Crystal; Symmetry; Case; Functional; Volume [Å³ per atom]; experiment
Ge2Si; I41/amd; +2% biaxial strain in the (001) plane; optB86b-vdW; 23.1; -
NiSi2; Fm-3m; at 2 gigapascals; DFT (LDA); 12.7; NiSi2 (Fm-3m) at ambient pressure: volume 13.17 Å³/atom (diffraction)
ZnCd3S4; P-43m; -; DFT-PBEsol; 23.3; -
wurtzite ZnS; -; ε_biax = +2% in the (0001) plane; Stillinger-Weber (force field); 20.1; unstrained ZnS (P63mc): volume 19.81 Å³/atom (diffraction)
MgGeN2; P3m1; ε_biax = -0.75% in the (0001) plane; AM05; 12.1; -
Cu; Fm-3m; ε_biax = -2.25% in the (001) plane; DFT (LDA); 10.7; unstrained Cu (Fm-3m): volume 11.81 Å³/atom (diffraction)
cubic BAs; -; at 3 gigapascals; PBE+D3(BJ); 13.3; BAs (F-43m) at ambient pressure: volume 13.63 Å³/atom (diffraction)
hexagonal close-packed Y; -; ε_biax = +1% in the (0001) plane; PET-OMat-S (machine-learned potential); 33.3; unstrained Y (P63/mmc): volume 33.79 Å³/atom (diffraction)
cubic BaCl2; Fm-3m; -; DFT-PBEsol; 31.7; volume 32.95 Å³/atom (diffraction)
zinc-blende GaSb; -; uniaxially strained by +2% along [001]; PW91; 30.1; -
rock-salt NbC; -; -; DFT-PBE; 11.3; volume 11.16 Å³/atom (diffraction)
InTe; Fm-3m; -; PET-OMAD-S (machine-learned potential); 29.0; volume 29.22 Å³/atom (diffraction)